Calculated properties

LDA predicts that BN (P-6m2) has a heat of formation of -1.54 eV per atom. Experiment gives BN (hexagonal, P63/mmc) a formation enthalpy of -252.5 kJ/mol (298 K).

optB88-vdW gives Ge-site As (next to 2 Ge and 2 Si) in ordered Si0.5Ge0.5 (No. 119) (doped at 1 in 15, biaxially strained by -0.8% in the (001) plane) a calculated E_LUMO − E_HOMO of 0.000 eV.

LDA predicts that the (1 1 0) surface plane of MnNiZn2 (No. 123) (film thickness 7.4 Å) has a work function of 4.75 eV.

PBEsol gives Al2Ce (No. 227) a largest local spin magnetic moment μ_spin of 0.605 μ_B. Measurements on it find an ordered moment of 0.53 μB (for Ce).

HSE06@PBE predicts that the (10-10) surface plane of B4 MgO (film thickness 8.6 Å) has an IP of 6.78 eV. When MgO (Fm-3m) is measured, the ionisation energy is 9.1 eV (UPS).

PBEsol gives the (1 0 0) surface plane of rutile O2Ti (film thickness 6.9 Å) an electron affinity (EA) of 5.69 eV. Measurements on O2Ti (rutile, P42/mnm) find an electron affinity of 3.9 eV (approximate).

PBEsol predicts that AuIn2Sn2 (Fmm2) has a volume per atom of 23.9 Å³ per atom.

PET-OMat-S (machine-learned potential) gives a sheet of HfPtS4 (P2/m) (1 layer) (remark: doubtful: it includes the strain energy of another functional's geometry) a heat of formation of -0.90 eV per atom.

PBE+D3(BJ) predicts that a sheet of ZnSiS3 (R3m) (3 layers) has an average nearest-neighbor distance of 2.305 angstrom, a vertical height h between the lowest and highest atoms of 23.86 angstrom and an average interlayer spacing of 8.937 angstrom.

PBE gives Pt5Sr (No. 191) a volume per atom of 19.1 Å³ per atom. When it is measured, the volume is 18.35 Å³/atom (diffraction).

PBEsol predicts that Zn substituting for Au in purple plague (AuAl2) (Fm-3m) (1 in 16) (remark: doubtful) has a D(E) averaged from about 0.4 eV below to about 0.4 eV above E_F of 0.320 states/eV per atom.

PBEsol gives a neutral Nb-on-Ti antisite in HfN3NbTi (No. 107) (30-atom host supercell, chemical potentials taken from the elemental phases) a formation energy E_f of 1.32 eV.

r2SCAN gives the (0 1 0) surface plane of Al2GaLi3O6 (No. 12) (film thickness 12.8 Å) an IP of 6.24 eV.

PBE predicts that AlAsMn2 (No. 4) has a cell parameter a of 4.712 angstrom, a length of lattice vector b of 4.729 angstrom, a unit-cell parameter c of 4.811 angstrom and a lattice angle β of the conventional cell of 93.13 °.

r2SCAN+D3(BJ) gives a neutral O monovacancy (site 1 of 6) in CuO2Zn (No. 156) (48-atom host supercell, chemical potentials taken from the elemental phases) a formation energy E_f of 1.88 eV.

PW91 predicts that the (10-10) surface of wurtzite CdTe (P63mc) (16.2 Å film) (remark: doubtful: it includes the strain energy of another functional's geometry) has a surface energy γ of 0.22 J/m^2.